Computed values

Ca on H-terminated 3-atomic-layer MgS on Si(110)
functional: DFT-PBEsol
log₁₀(midgap DOS): 12.85 per eV and cm²
work of separation (WoS): 1.35 J m-2

TbCoC2 (Amm2)
functional: DFT-r2SCAN
remark: 4f moments left out
net magnetic moment μ: 0.00 μ_B/atom

MgCu2-type BaPt2
functional: DFT-r2SCAN
theoretical E_g: 0.00 eV

Pr2SnO2S3 (Pnma)
functional: DFT-HSE06
atomic volume: 20.3 Å3/atom

TaCoGe (F-43m)
functional: r²SCAN+rVV10
density: 11.52 g/cm³
formation energy ΔE_cp relative to the most competing phases: -187 meV/atom
cohesive energy per atom: 6.28 eV atom⁻¹

YPd2Si(1 1 0) slab (Pnma)
functional: DFT-r2SCAN
E_vac − E_F: 3.98 eV

NbBS (R-3m)
functional: DFT-r2SCAN
atomic volume: 14.6 Å3/atom

three-coordinate oxygen vacancy neighboring lanthanum in the polar HfO2 polymorph at a relative chemical potential Δμ(O) of −3.8 eV
functional: DFT-HSE06
structural relaxation energy associated with the first electron: 1.15 eV
first-electron optical trap depth: 3.27 eV
BE: 1.70 eV

Sc2Mo3O12 (Pbcn)
functional: NEVPT2
E(⁴T_2) of Cr³⁺: 1.90 eV
Cr(III) ⁴T1(F) vertical excitation energy: 2.90 eV

tetragonal TlInSe2 (I4/mcm)
functional: the study of doping limits (r²SCAN+rVV10, against HSE06's band edges)
p-type doping limit relative to the valence band maximum: -0.67 eV
E_C − E_F at the n-type doping limit: -0.19 eV

AlSnTaO6 (P312)
functional: a learned potential, which relaxed it where DFT didn't
MLIP-relaxed volume: 10.43 Å3/atom
formation energy ΔE_f predicted by a machine-learned interatomic potential (MLIP) for its own relaxed structure: -2.766 eV atom⁻¹
energy above the convex hull after relaxation with a machine-learned potential alone: 85 meV/atom

MnAu4 (I4/m)
functional: DFT-r2SCAN
ΔH_f: -0.20 eV atom⁻¹

GdPt (Pnma)
functional: DFT-r2SCAN
ΔH_f: -1.28 eV atom⁻¹
measured: formation enthalpy = -218.6 kJ/mol (powder, direct synthesis calorimetry)

Al contact on Si(110) with 2 monolayers of AlP in between
functional: r²SCAN
n-type SBH: 1.06 eV

ThMgAg2Pb2 (Pmn21)
functional: DFT-r2SCAN
atomic volume: 25.3 Å3/atom

ZnSe, doped with 10^16.5 cm⁻³ N, grown at 550 °C with anion share 0 and 10^0 bar of hydrogen, annealed at 550 °C
functional: HSE (33% exact exchange)
acceptor transition level relative to the VBM: 0.0820 eV